Simulation summary

formula & space group & system & experiment & functional & remark & result \\
\hline
orthorhombic MoOF$_3$ & Cmcm, #63 & (1 0 0) face & - & DFT (r2SCAN) & - & IP 6.99 eV \\
orthorhombic MgGaF$_5$ & C222$_1$, #20 & temperature: 100 & - & DFT (r2SCAN) & - & highest principal lattice thermal conductivity (LTC) at 100 K from an r2SCAN phonon BTE calculation 40.59 W/(m K); direction-averaged phonon thermal conductivity of the isotopically pure crystal at 100 K from the Boltzmann transport equation with r2SCAN 35.28 W/(m K); fractional four-phonon contribution to the inverse lifetime of heat-carrying phonons at 100 K from Boltzmann transport theory at the r2SCAN level 1.6 %; cutoff MFP giving half of the total lattice thermal conductivity at 100 K by the BTE with the r2SCAN meta-GGA 325.9 nm; phononic thermal conductivity κ$_{ph}$ parallel to the crystallographic a axis at 100 K from the BTE at the r2SCAN level 32.29 W/(m K); component of the lattice thermal conductivity tensor along b at 100 K (DFT-r2SCAN, BTE) 30.84 W/(m K) \\
rhombohedral Ag$_3$PbF$_6$ & R-3, #148 & - & - & hybrid DFT (HSE06) & - & calculated band gap 0.08 eV \\
orthorhombic Fe$_3$Pd$_{13}$ & Amm2, #38 & - & - & DFT (r2SCAN) & - & cell volume per atom 14.6 Å^3/atom \\
tetragonal SiTe$_2$ & I-42d, #122 & (1 0 1) face & - & r2SCAN+rVV10 & may be polar & surface energy 0.62 J/m^2 \\
orthorhombic CdP$_2$ & Pna2$_1$, #33 & - & CdP2 (P43212): thermal conductivity = 15 W/(m K) (single crystal, 300 K) & hybrid DFT (HSE06) & - & κ$_{ph}$(300 K) along a from HSE06 Boltzmann transport calculations 9.74 W/(m K); b-axis lattice thermal conductivity at 300 K (HSE06, phonon BTE) 9.68 W/(m K); lattice thermal cond. κ$_{latt}$ ∥ c (T = 300 K, HSE06, Boltzmann eq.) 11.11 W/(m K); phonon MFP at 50% of cumulative κ$_L$ at 300 K from the HSE06 Boltzmann transport equation 356.1 nm; isotopically pure mean κ$_L$ at 300 K (HSE06, BTE) 10.39 W/(m K); 4ph share of the total scattering rate of heat-carrying phonons at 300 K (HSE06 phonon BTE) 8.1 % \\
tetragonal Be$_2$GeSiP$_4$ & I-4, #82 & - & - & AMSET without the carriers' screening of phonons (r2SCAN's bands fitted to HSE06's, with spin-orbit coupling) & - & electron mobility at 600 K (AMSET) 193 cm²/(V s); n-type PF_max at 600 K calculated with AMSET 25.5 μW/(cm K²); AMSET thermopower at n = 10¹⁹ cm⁻³ and T = 600 K -279 μV K⁻¹; peak n-type ZT at 600 K with an assumed lattice thermal conductivity 0.61; second-best-axis μ$_n$ at 600 K computed with AMSET 206 cm²/(V s); Fröhlich scattering rate for electrons in the pristine material at 600 K 19.1 per ps \\
cubic ScCu$_4$Hg & F-43m, #216 & - & - & DFT (PBEsol) & - & ρ$_{calc}$ 9.91 g/cc; formation energy with respect to competing phases -61 meV/atom; density of states at the Fermi level 0.54 per eV per atom \\
monoclinic TlSbP$_2$S$_6$ & P2$_1$, #4 & - & - & AMSET without the carriers' screening of phonons (r2SCAN's bands fitted to HSE06's, with spin-orbit coupling) & - & fraction of electron scattering due to polar phonons in the pure crystal at 300 K 98 %; ratio of the maximum n-type power factor along the best axis to the worst-axis power factor at the same carrier concentration (AMSET, 300 K) 1.6; AMSET power factor at 300 K and optimal electron doping along the most favourable axis 1.8 μW/(cm K²); electrical conductivity at an electron concentration of 10¹⁹ cm⁻³ and 300 K (AMSET) 7 S/cm; μ$_e$ (n = 10¹⁹ cm⁻³, 300 K, AMSET) 4 cm²/(V s) \\
hexagonal ZrFe$_3$Ge$_2$ & P6$_3$/mmc, #194 & - & - & DFT (r2SCAN) & - & cell volume per atom 14.6 Å^3/atom \\
orthorhombic ordered Sc$_{0.5}$In$_{0.5}$N & Pna2$_1$, #33 & - & - & hybrid DFT (HSE06) & - & calculated band gap 3.10 eV \\
γ-Ca$_3$(PO$_4$)$_2$ & - & - & - & DFT (r2SCAN) & - & electronic contribution to the dielectric constant from r2SCAN 3.03 \\
cubic ZrNbFe$_4$ & F-43m, #216 & (3 3 1) face & - & DFT (r2SCAN) & - & surface energy 2.61 J/m^2 \\
hexagonal Gd$_2$PdAs$_2$ & P6$_3$/mmc, #194 & - & - & DFT (r2SCAN) & the magnetic order is undecided & magnetization M 0.00 Bohr magnetons per atom \\
monoclinic PaHfCo$_2$ & P2$_1$/m, #11 & - & - & DFT (r2SCAN) & - & rigidity modulus 39 GPa; elastic modulus (E) 108 GPa \\
Y8P3S4 & R-3m & spin-orbit: if heavy & - & DFT (r2SCAN) & - & logarithmic average phonon frequency ω$_{log}$ in r2SCAN, including any spin-orbit correction 19.4 meV; product λ⟨ω²⟩ of EPC constant and mean square phonon frequency in r2SCAN, with any SOC correction 133 meV²; clean-limit depairing current density 0.00 MA/cm² \\